First-principles data

HSE06+D3(BJ) gives 4H-SnS2 a computed largest gap near EF of 2.019 eV and a computed energy gap between occupied and unoccupied states of 2.019 eV. As measured, it has a band gap of 2.22 eV (4-layer polytype, optical absorption). HSE06 predicts that the Ca_i⁰ defect in TiIn2CaO6 [R3] (40-atom supercell) (remark: doubtful: the moment doesn't fit the electron count, so bands are partly filled on this k-mesh) has a computed largest gap near EF of 2.861 eV, a computed energy gap between occupied and unoccupied states of 0.000 eV, a total spin magnetic moment of the cell of 1.75 μB and a maximum spin magnetic moment on a single atom of 0.845 μB. HSE06+D3(BJ) predicts that Cl substituting for S (next to 3 Sn) in HfSnSSe3 [P3m1] (1 in 6) has a computed largest gap near EF of 0.619 eV and a computed energy gap between occupied and unoccupied states of 0.000 eV. HSEsol gives As substituting for Te in Ga2S2Te [I41md] (1 in 6) (remark: doubtful) a computed largest gap near EF of 1.423 eV. r2SCANh predicts that ZnS [P3m1] has a computed largest gap near EF of 3.414 eV and a computed energy gap between occupied and unoccupied states of 3.414 eV. In the lab, ZnS (phase not stated) shows a band gap of 3.68 eV (bulk, approximate value). HSE06 gives the In_Ga defect in Ga2BaB2O7 [Cmcm] (sublattice concentration 1/4) a computed largest gap near EF of 5.497 eV and a computed energy gap between occupied and unoccupied states of 5.497 eV. HSE06 predicts that Zn substituting for Al (site 1 of 2) in Ba2AlTaO6 [R-3m] (1 in 4) has a computed largest gap near EF of 4.579 eV, a computed energy gap between occupied and unoccupied states of 0.000 eV, a total spin magnetic moment of the cell of 1 μB and a maximum spin magnetic moment on a single atom of 0.115 μB. r2SCAN+D3(BJ)-ATM gives the Se_Br defect in VSnInBr6 [P312] (sublattice concentration 1/18) (remark: doubtful: the moment doesn't fit the electron count, so bands are partly filled on this k-mesh) a computed largest gap near EF of 0.844 eV and a computed energy gap between occupied and unoccupied states of 0.000 eV. r2SCAN predicts that Rb3OI [Pm-3m] has a computed largest gap near EF of 1.008 eV and a computed energy gap between occupied and unoccupied states of 1.008 eV. HSE06 predicts that a neutral Ge vacancy (site 1 of 2) in SnGe2Te3 [P3m1] (24-atom cell) has a computed largest gap near EF of 0.461 eV and a computed energy gap between occupied and unoccupied states of 0.000 eV. r2SCAN predicts that 2H-MoSe2 has a computed largest gap near EF of 0.969 eV and a computed energy gap between occupied and unoccupied states of 0.969 eV. In the lab, MoSe2 (P63/mmc) shows a band gap of 1.1 eV (indirect). r2SCAN predicts that the Cd_Ca defect in MnCaF5 [C2/c] (sublattice concentration 1/4) (remark: not the ground state) has a computed largest gap near EF of 1.272 eV and a computed energy gap between occupied and unoccupied states of 0.590 eV. DD-RSH-CAM gives the Cd_Zn defect (site 1 of 6) in InZn3AgS5 [P1] (sublattice concentration 1/12) a computed largest gap near EF of 3.007 eV and a computed energy gap between occupied and unoccupied states of 3.007 eV. r2SCAN predicts that the Li_Mo defect (site 1 of 2) in α-MoNiO4 (sublattice concentration 1/4) has a computed largest gap near EF of 0.675 eV and a computed energy gap between occupied and unoccupied states of 0.675 eV. In the lab, undoped MoNiO4 (C2/m) shows a band gap of 2.0 eV. r2SCAN gives the Vac_As⁰ defect (site 7 of 8) in Al4Ga3InAs8 [Pm] (64-atom supercell) a computed largest gap near EF of 0.544 eV and a computed energy gap between occupied and unoccupied states of 0.000 eV. DD-RSH-CAM gives the S_i⁰ defect in Zn4Cd2S3Se3 [P3m1] (48-atom supercell) a computed largest gap near EF of 2.188 eV and a computed energy gap between occupied and unoccupied states of 2.188 eV.